DFT results

When C4H4N8 (P21/c) is calculated with PBEsol+D3(BJ) (remark: doubtful: it includes the strain energy of another functional's geometry), the enthalpy of formation is 0.2 eV atom⁻¹.
When Mg4PdAg2 (R-3m) is calculated with r²SCAN, the density of states within about 0.2 eV of the Fermi energy is 0.337 states/eV per atom, the G_VRH is 29.02 GPa, the Hill Young's modulus E_H is 75.57 GPa, the elastic tensor component C11 is 105.8 GPa, the elastic tensor component C12 is 49.23 GPa and the elastic tensor component C13 is 41.26 GPa.
We ran HSE06 on Nb5Sn (Cmmm) and found that its θ_D from the mean sound velocity is 326.9 K.
When SbInO3 (Pnma) is calculated with DSH, the calculated minimum direct band gap is 3.536 eV.
When ZnCuMo2O8 (P-1) (at 4 GPa) is calculated with PBEsol, the net magnetic moment μ is 0.1 μ_B/atom.
When Cs2InBiBr6 (Fm-3m) (biaxially strained by +1% in the (001) plane) is calculated with HSE06, the volume is 43 Å3/atom.
When Ti7Bi (I4/mmm) (-3% biaxial strain in the (110) plane) is calculated with MACE-MPA-0 (machine-learned potential), the volume is 17 Å3/atom.
When RbKCuP (P21/m) is calculated with HSE06, the volume is 28 Å3/atom.
We ran LDA on CdI2-type silicon(IV) sulfide (P-3m1) and found that its volume is 17 Å3/atom. As measured, SiS2 (I-42d) has a volume of 21.34 Å³/atom (diffraction).
We ran r²SCAN-L on AgBaCoH6 (F-43m) (remark: doubtful) and found that its m_h* (harmonic average over directions) is 4.894 m₀.
When WRu8 (I4/mmm) is calculated with HSE06, the volume is 14 Å3/atom.
When C5H2BrI2N (P21/c) is calculated with rVV10, the length of lattice vector a is 6.890 Å, the b-axis lattice constant is 12.14 Å, the unit-cell edge length c is 11.71 Å, the volumetric mass density is 3.435 g/cm³, the mean distance to the closest neighbouring atom is 1.461 Å and the lattice parameter β (conventional cell) is 126.0 °.
We ran PET-OMAD-S (machine-learned potential) on Sr4Ir4Ga2SiGe (I4mm) (+2.4% axial strain in the [100] direction) and found that its volume is 23 Å3/atom.
We ran r²SCAN on Cd6OTe5 (P3m1) and found that its m_h* (harmonic average over directions) is 0.206 m₀.
We ran r²SCAN on stannite Cu2CdGeSe4 (I-42m) (-2% biaxial strain in the (001) plane) and found that its (001) out-of-plane strain is 2.660 %.
When HfTaW2Si4C8 (Cm) is calculated with r²SCAN, the enthalpy of formation is 0.0 eV atom⁻¹.
When Cu2InSn (Pmmn) (started as P21/m) is calculated with MS1, the density of states within about 0.2 eV of the Fermi energy is 0.332 states/eV per atom and the energy difference ΔE with respect to the Pmmn phase is 0.00 meV per atom.
When MgY2Pd3 (P4/mmm) is calculated with HSE06, the enthalpy of formation is -1.0 eV atom⁻¹.
We ran MACE-MPA-0 (machine-learned potential) on Nb11Ru (Immm) (+3% strain along the [010] axis, no transverse cell relaxation) and found that its E_strain is 14.62 meV per atom and its applied uniaxial stress (σ > 0 for tension) is 8.478 GPa.
We ran HSE06 on FePtNi3 (Imm2) (in the FeCoNi3 lattice) and found that its calculated bandgap energy is 0.0 eV.
When MgRhF6 (R-3) is calculated with PBEsol, the net magnetic moment μ is 0.1 μ_B/atom.
When BaSrRu2O6 (Imm2) is calculated with optB88-vdW, the net magnetic moment μ is 0.3 μ_B/atom.
We ran r²SCAN on AgInSe2 (R-3m) (on the lattice of AgBiSe2) and found that its density of states within about 0.2 eV of the Fermi energy is 0.192 states/eV per atom and its average electron speed at the Fermi level is 3.195 10⁵ m/s.
We ran PBE0-1/3 on BaMnSb2O8 (C2/m) (spins up-up-down) and found that its maximum spin magnetic moment on a single atom is 2.990 μ_B and its relative total energy (ferromagnetic start = 0) is -1.509 meV per Mn atom.